First-principles data

- half-Heusler HfPtGe: GW (G0W0@PBE) calculated smallest direct gap 1.743 eV
- Sb (Im-3m): r²SCAN bulk modulus 65 GPa [lab value: Sb (trigonal, R-3m): bulk modulus 42 GPa]
- NbW2Ge6 (No. 21): RPBE density of states within about 0.2 eV of the Fermi level 0.330 states/eV per atom
- GeHf2O6 (C222), at 2 GPa: GGA-PBEsol volume 21.2 Å³/atom
- NaZnSb (P4/nmm): LDA (VWN) density of states within about 0.2 eV of the Fermi level 0.117 states/eV per atom
- Fe2Si (No. 194), P = 6 GPa: GGA-PBE density of states within about 0.2 eV of the Fermi level 0.836 states/eV per atom, spin polarisation near the Fermi level -43.96 %, largest spin moment on one atom 2.199 μB
- SrCr2Sn3 (No. 18): GGA-PBE magnetic moment 0.00 μB/atom
- Zr2TaMoSi4 (No. 25): GGA-PBEsol volume 16.4 Å³/atom
- NaLaZr2O6 (No. 121): rev-vdW-DF2 electron effective mass 1.29 m_e
- AuFeP (No. 189): GGA-PBE formation energy 0.28 eV/atom
- GdYO2 (No. 160), biaxially strained by -1% in the (0001) plane: GGA-PBE mean Fermi velocity 1.670 10⁵ m/s, largest spin moment on one atom 6.899 μB, energy relative to the unstrained cell 2.408 meV/atom, mean in-plane stress, positive in tension -2.075 GPa
- HfTi3Si4 (No. 6), biaxially strained by -1% in the (001) plane: rSCAN density of states within about 0.2 eV of the Fermi level 0.269 states/eV per atom
- CsCl-type CoSi (Pm-3m): PW91 density of states within about 0.2 eV of the Fermi level 0.867 states/eV per atom, mean Fermi velocity 2.529 10⁵ m/s, spin polarisation near the Fermi level -55.21 %, largest spin moment on one atom 0.517 μB
- γ-InSe (No. 160), uniaxial strain ∥ [11-20]: -1.6%: DFT-LDA (remark: doubtful: it includes the strain energy of another functional's geometry) energy relative to the unstrained cell -0.148 meV/atom
- CoCdB2 (Amm2): GGA-PBEsol density of states within about 0.2 eV of the Fermi level 0.546 states/eV per atom, mean Fermi velocity 2.968 10⁵ m/s
- SnSi5C6 (No. 156): GGA-PBE electron effective mass 0.45 m_e
- K6NCl3 (No. 225): GGA-PBEsol (remark: without LO-TO splitting) highest zone-center phonon 324 cm-1
- CrCl3, sheet, +3% equibiaxial in-plane strain: GGA-PBE largest spin moment on one atom 3.166 μB, energy relative to the unstrained cell 10.50 meV/atom, mean in-plane stress, positive in tension 1.334 N/m
- RbNbO3 (Pm-3m): vdW-DF-C09 (remark: doubtful) hole mass (harmonic mean over directions) 1.401 m_e
- B2 AlRu (Pm-3m): GGA-PBE density of states within about 0.2 eV of the Fermi level 0.821 states/eV per atom, mean Fermi velocity 5.394 10⁵ m/s, shear modulus (Hill average) 107.8 GPa, Young's modulus (Hill average) 275.0 GPa, elastic constant C11 320.8 GPa, elastic constant C12 146.7 GPa [lab value: shear modulus 106 GPa (polycrystal, experimental column of Table 8), Young's modulus 267 GPa]
- TaNbO5 (Pmmm): SevenNet-l3i5 (machine-learned potential) (remark: doubtful: the cells may differ in a second way, such as a distortion that only some of them made, so their differences needn't come from the stated change) energy relative to the P2/m order 0.233 meV/atom
- vacancy-ordered double perovskite Cs2HfI6, biaxially strained by +3% in the (110) plane: r²SCAN volume 47.8 Å³/atom [lab value: unstrained Cs2HfI6 (Fm-3m): volume 43.46 Å³/atom (diffraction)]
- Ge5Si9 (R3m), +1.5% uniaxial strain along [0001], other dimensions held: GFN1-xTB (tight binding) electron effective mass 0.34 m_e
- WSTe (P-3m1): DFT-LDA lowest optical phonon at the zone centre (negative if imaginary) 29.96 cm⁻¹
- YInGeSiO7 (No. 1), ε_biax = +2% in the (001) plane, all other strains zero: GGA-PBE (remark: doubtful) hole mass (harmonic mean over directions) 2.299 m_e
- RbLiMgF4 (No. 123), P = 4 GPa: r²SCAN calculated smallest direct gap 6.632 eV
- BaSr2Ti3O9 (No. 123): r²SCAN volume 12.2 Å³/atom
- Hf2ZrN2 (No. 166), biaxially strained by +1.2% in the (10-10) plane: GGA-PBE lattice constant a 3.233 Å, lattice constant c 23.68 Å, density 10.96 g/cm³, mean distance to the nearest neighbour 2.264 Å, shortest distance from Zr to its first shell of neighbours 2.308 Å, longest distance from Zr to its first shell of neighbours 2.325 Å
- TaWMo2S8 (Pmm2), +1.6% uniaxial strain along [001]: DFT-LDA density of states within about 0.4 eV of the Fermi level 0.227 states/eV per atom
- PtCd2Zn (P4/mmm), +2% uniaxial strain along [001]: optB88-vdW calculated band gap 0.00 eV
- Fe7Ni (Im-3m), +1.6% biaxial strain in the (111) plane, other dimensions held: GGA-PBE mean distance to the nearest neighbour 2.476 Å, shortest distance from Fe to its first shell of neighbours 2.476 Å, longest distance from Fe to its first shell of neighbours 2.512 Å
- ZrTiO4 (No. 18), ε_biax = -1.5% in the (010) plane, all other strains zero: GGA-PBE static dielectric constant 62.7 [lab value: unstrained ZrTiO4 (phase not stated): static permittivity 39 (ceramic, cation-ordered, at 8.6 GHz)]